First-principles data

crystal  symmetry  experimental value  method  remark  volume [Å³ per atom]
awaruite (Ni3Fe)  -  volume 11.14 Å³/atom (diffraction)  MACE-MPA-0 (machine-learned potential)  -  11.2
TeSe  #123  -  PBE+D4  -  26.9
corundum-type In2O3  -  volume 12.61 Å³/atom (diffraction)  DFT (PBEsol)  -  12.8
h-TiAl2  -  volume 16.09 Å³/atom (diffraction)  DFT (r2SCAN)  -  15.7
BaSrSbVO6  #216  -  PET-OMat-S (machine-learned potential)  -  13.5
TaVN2  P-6m2  -  DFT (PBE)  -  9.9
SrZn4Cu  Cmmm  -  DFT (r2SCAN)  -  17.7
TaNbN  #157  -  MACE-MPA-0 (machine-learned potential)  -  13.7
behierite (BTaO4)  -  volume 8.82 Å³/atom (diffraction)  SevenNet-0 (machine-learned potential)  -  9.1
AlN  #216  AlN (P63mc): volume 10.43 Å³/atom (diffraction)  DFT (PBEsol)  -  10.5
Pd4S  #114  -  PET-MAD-S 1.6 (machine-learned potential)  -  15.0
LaB5C  #99  -  PET-MAD-S 1.6 (machine-learned potential)  -  9.9
PbFCl  #194  PbFCl (P4/nmm): volume 20.32 Å³/atom (diffraction)  SevenNet-l3i5 (machine-learned potential)  -  21.9
Hg5SSe2Te2  R3m  -  Stillinger-Weber (force field)  -  29.6
CoNiAl2  P4/mmm  -  DFT (PBEsol)  -  11.5
defect chalcopyrite CdAl2Se4  #82  volume 25.20 Å³/atom (diffraction)  DFT (r2SCAN)  -  26.1
ordered HfSn0.5Si0.5O4  #119  -  MACE-MPA-0+D3(BJ) (machine-learned potential)  -  12.1
Pt2Li3AgH4  #5  -  PET-OMat-S (machine-learned potential)  doubtful  10.6
monoclinic AlGaO3  -  -  DFT (PBEsol)  -  9.9
WGeSi  I4mm  -  PET-MAD-S 1.6 (machine-learned potential)  -  14.2
ordered Al1.5Ga0.5O3  #148  -  MACE-MPA-0 (machine-learned potential)  -  9.5
HfTiO4  P21/c  -  DFT (PBE)  -  11.7
Al2CS  #160  -  MACE-MPA-0 (machine-learned potential)  -  15.6
Li4GeO4  #63  volume 9.60 Å³/atom (diffraction)  DFT (PBE)  -  9.9